First-principles data

Compound & Space group & Case & Method & Remark & Result & experimental value \\
\hline
alpha-quartz SiO2 & P3_221, No. 154 & +2.25% [0001] uniaxial strain, lateral dimensions fixed & GGA-PBEsol & without LO-TO splitting & highest zone-center phonon frequency 1148 cm-1 & unstrained SiO2 (P3221): highest zone-centre phonon = 1157 cm⁻¹ (1.5 K, infrared reflectivity fit) \\
H4NF & P6_3mc, No. 186 & (0001) plane strained biaxially by +1% & GGA-PBEsol & doubtful & hole mass (harmonic mean over directions) 5.481 m_e & - \\
alpha-Sn & Fd-3m & - & HSEsol & - & calculated band gap 0.0 eV & band gap = 0.0 eV (α, 300 K) \\
AuAgAl & R3m & - & GGA-PBE & - & density of states within about 0.2 eV of the Fermi level 0.268 states/eV per atom; mean Fermi velocity 10.51 10⁵ m/s & - \\
Ag2CaNI & P4/mmm, No. 123 & - & GGA-PBE & - & bulk modulus 60 GPa & - \\
CaVAsO6 & Cm, No. 8 & (001) plane strained biaxially by -0.5% & GGA-PBEsol & - & mean electron effective mass 4.45 m_e & - \\
Cr4S3OBr4 & - & 2D slab, both in-plane lattice constants changed by +2% & HSE03 & doubtful: the step to a band edge, which was taken from another method's bands, may not hold here & ionization energy 6.9 eV & - \\
4H-SiC & P6_3mc, No. 186 & - & HSE06@PBE & - & calculated smallest direct gap 4.400 eV & SiC (cubic, F-43m): smallest direct gap = 6.0 eV (300 K) \\
KLiNb2O6 & R32, No. 155 & at 8 GPa & DFT-LDA & - & hole mass (harmonic mean over directions) 1.725 m_e & - \\
CsCl-type LaZn & Pm-3m & -3% biaxial strain in the (111) plane & PET-OMAD-S (machine-learned potential) & without LO-TO splitting & highest zone-center phonon frequency 140 cm-1 & - \\
Hf3ZrO8 & Pmm2, No. 25 & ε_[001] = -0.5%, uniaxial & PET-MAD-S 1.6 (machine-learned potential) & - & volume 11 Å³/atom & - \\
AlAs & Fm-3m, No. 225 & with the lattice vectors of SnAs & GGA-PBEsol & - & density of states within about 0.2 eV of the Fermi level 0.655 states/eV per atom; mean Fermi velocity 6.530 10⁵ m/s & - \\